formula & symmetry & case & method & remark & result & lab value \\
\hline
Y2ScGaN4 & R-3m & - & DFT-PBE & - & volume 13 Å³ per atom & - \\
PbS & P63mc & - & rev-vdW-DF2 & - & lattice constant a 4.103 Å; lattice constant c 7.413 Å; density 7.354 g/cm³; mean distance to the nearest neighbour 2.903 Å & PbS (rock salt, Fm-3m): density 7.6 g/cm³ (300 K) \\
MgSiN2 & R-3m & - & MACE-MPA-0+D3(BJ) (machine-learned potential) & - & formation energy -1.2 eV per atom & - \\
SnGeSi2O8 & P321 & ordered P321 structure with 100% unlike-atom pairs & PBEsol+D3 & - & electron effective mass 0.61 electron masses & - \\
NiPS3 & C2/m & - & rVV10 & - & lattice constant a 5.868 Å; lattice constant b 10.17 Å; lattice constant c 6.611 Å; density 3.275 g/cm³; mean distance to the nearest neighbour 2.141 Å; β of the conventional cell 107.1 ° & a = 5.811, b = 10.089, c = 6.628 Å (monoclinic layered, on the paper's own axes) \\
AlBP2 & P3m1 & +1% equibiaxial strain in (0001) & DFT-r2SCAN & - & strain normal to the (0001) plane -0.279 % & - \\
Ba3HfSn2O9 & P4/mmm & uniaxial strain ε = +1% along [110] & DFT-PBEsol & - & calculated band gap 1.5 eV & - \\
cubic AgNbO3 & - & - & DFT-r2SCAN & - & density 6.647 g/cm³; mean distance to the nearest neighbour 2.145 Å; lattice constant a 3.961 Å; mean distance from the Ag site to its 12 nearest neighbours 2.801 Å & a = 3.96 Å (cubic Pm-3m, 903 K); AgNbO3 (phase not stated): density 6.8 g/cm³ (theoretical (X-ray) density) \\
HfZrSnSe6 & P3m1 & - & rev-vdW-DF2 & - & calculated smallest direct gap 0.875 eV & - \\
Mn2P2O7 & P2_1/c & - & MACE-MPA-0 (machine-learned potential) & not the ground state & volume 12 Å³ per atom & Mn2P2O7 (C2/m): volume 11.45 Å³/atom (diffraction) \\
PbZnSSe & R3m & - & DFT-PBEsol & - & volume 22 Å³ per atom & - \\
HfZr2TiO8 & Cmmm & - & PET-MAD-S 1.6 (machine-learned potential) & - & volume 12 Å³ per atom & - \\
rutile GeO2 & - & - & GW (G0W0 from PBE) & - & calculated smallest direct gap 3.134 eV & band gap 4.68 eV (rutile, 10 K, optical absorption) \\
TaW & Cmmm & - & DFT-PBEsol & - & density of states within about 0.2 eV of the Fermi level 0.757 states/eV per atom; mean Fermi velocity 6.339 10⁵ m/s & - \\
ZrTiS3Se & P3m1 & - & rev-vdW-DF2 & - & density of states within about 0.2 eV of the Fermi level 0.197 states/eV per atom & - \\
ordered K0.5Li0.5Te & P6_3/mmc & at 3 gigapascals & DFT-r2SCAN & without LO-TO splitting & highest zone-center phonon 215 cm⁻¹ & - \\
Sr2HfSnO6 & P4/mmm & - & DFT (LDA) & - & calculated band gap 2.6 eV & - \\
TiTaNbAl9 & Fmm2 & - & MACE-MPA-0 (machine-learned potential) & - & formation energy -0.4 eV per atom & - \\
MoVSSe3 & P3m1 & - & PBE+D3(BJ) & - & density of states within about 0.2 eV of the Fermi level 0.325 states/eV per atom; spin polarisation near the Fermi level -43.60 %; largest spin moment on one atom 0.746 μB & - \\
Bi2Se2Te & - & sheet & rSCAN & - & electron effective mass 0.11 electron masses & - \\
beta-tridymite SiO2 & - & -3% equibiaxial strain in (11-20) & PBE+D4 & - & electron effective mass 0.59 electron masses & SiO2 (amorphous): electron mass 0.5 m_e (film, tunnelling effective mass, thermally grown thin oxide, Fowler-Nordheim tunnelling) \\
HfNF & F-43m & - & DFT (LDA) & - & formation energy -2.8 eV per atom & - \\
ordered Mg0.5Zn0.5Se & P3m1 & ordered P3m1 structure with 25% unlike-atom pairs & DFT-PBE & - & volume 25 Å³ per atom & - \\
SnSiO4 & Cmmm & +2.4% biaxial strain in the (001) plane, other dimensions held & DFT (LDA) & - & calculated smallest direct gap 1.393 eV & - \\
AlSb & - & -3.6% equibiaxial strain in (001) & DFT-PBE & - & energy relative to the unstrained cell 20.95 meV/atom; mean in-plane stress, positive in tension -3.188 GPa & - \\
beta-GaSe & P63/mmc & +1.12% shear strain between [1-100] and [0001] & PBE+D3(BJ) & - & electron effective mass 0.11 electron masses & unstrained GaSe (hexagonal, P63/mmc): electron mass 0.5 m_e (in the basal plane) \\
GeSi3O8 & C2/m & +1.6% biaxial strain in the (001) plane & DFT-PBEsol & - & lattice constant a 8.652 Å; lattice constant b 5.581 Å; lattice constant c 4.205 Å; density 4.660 g/cm³; mean distance to the nearest neighbour 1.802 Å; shortest distance from Ge to its first shell of neighbours 1.883 Å & - \\
In8P3As5 & Pm & - & PET-OMat-S+D3(BJ) (machine-learned potential) & - & volume 27 Å³ per atom & - \\
La2ScAlO6 & P4/mmm & - & r²SCAN0 & - & calculated band gap 5.5 eV & - \\
TiAs & Fm-3m & - & DFT-PBE & - & volume 18 Å³ per atom & - \\
CuAu-type In0.5Ga0.5P & - & - & DFT-PBE & - & volume 24 Å³ per atom & - \\
GaZnAlO4 & R3m & - & DFT-PBEsol & - & volume 10 Å³ per atom & - \\